{"compound": "TiRuRhAl", "space_group": "F-43m, No. 216", "method": "MS1", "mean atomic volume [Å³ per atom]": 14}
{"compound": "scandium oxyiodide", "space_group": "C2/m, No. 12", "method": "DFT-LDA", "computed lowest direct bandgap [eV]": 1.907}
{"compound": "CuInSbTe4", "space_group": "Imma", "method": "PBEsol+D3(BJ)", "average DOS within approximately ±0.4 eV of the Fermi level [states/eV per atom]": 0.589}
{"compound": "NbPSe", "space_group": "P4/nmm, No. 129", "experiment": "NbPSe (Immm): volume 17.15 Å³/atom (diffraction)", "method": "PET-OMat-S (machine-learned potential)", "mean atomic volume [Å³ per atom]": 19}